Computed values

GaB2P3 in Imm2, #44 / HSE / lattice constant a: 3.376 Å / lattice constant b: 10.22 Å / lattice constant c: 4.889 Å / density: 3.629 g/cm³ / mean distance to the nearest neighbour: 2.029 Å
V5Se2 in I4/mmm, #139, shear strain of +3% between the [100] and [001] directions / rVV10 / density of states within about 0.2 eV of the Fermi level: 1.006 states/eV per atom / energy relative to the unstrained cell: 0.401 meV/atom / shear stress: 0.317 GPa
ordered K0.25Rb0.75LiTe in I4mm, #107, under biaxial strain of -0.5% in the (001) plane / GLLB-SC / mean electron mass: 0.29 m_e
AlZn2Cu5 in I4/mmm, #139 / r²SCAN / elastic constant C33: 156.8 GPa / elastic constant C44: 96.98 GPa / Poisson's ratio (Hill average): 0.349 / longitudinal speed of sound in a polycrystal: 5.055 km/s / transverse speed of sound in a polycrystal: 2.436 km/s / elastic Debye temperature: 353.6 K
AuSrO2 in C2/m, #12, -0.5% strain applied along the [010] axis / MS-B86bl / mean electron mass: 0.56 m_e
CaAuAg3 in I4mm / HSE12+SOC / volume: 22 Å³/atom
Sn4Rh3 in R-3m, #166 / GGA-PBEsol / volume: 19 Å³/atom
β-HgS in F-43m, #216, +1.2% strain applied along the [110] axis / GGA-PBEsol / energy relative to the unstrained cell: 0.470 meV/atom / uniaxial stress, positive in tension: 0.530 GPa
TiIr in P4/mmm, +1.6% uniaxial strain along [110] / GGA-PBEsol / volume: 15 Å³/atom; vs expt.: unstrained TiIr (P4/mmm): volume = 14.74 Å³/atom (diffraction)
MoAu3 in Pmmn / GGA-PBEsol / energy of formation: 0.3 eV/atom
FeTaScGe2 in C2/m, #12 / GGA-PBEsol / lowest optical phonon at the zone centre (negative if imaginary): 78.88 cm⁻¹
PbRbCl3 in R-3, #148, under biaxial strain of +1.6% in the (11-20) plane / r²SCAN / volume: 37 Å³/atom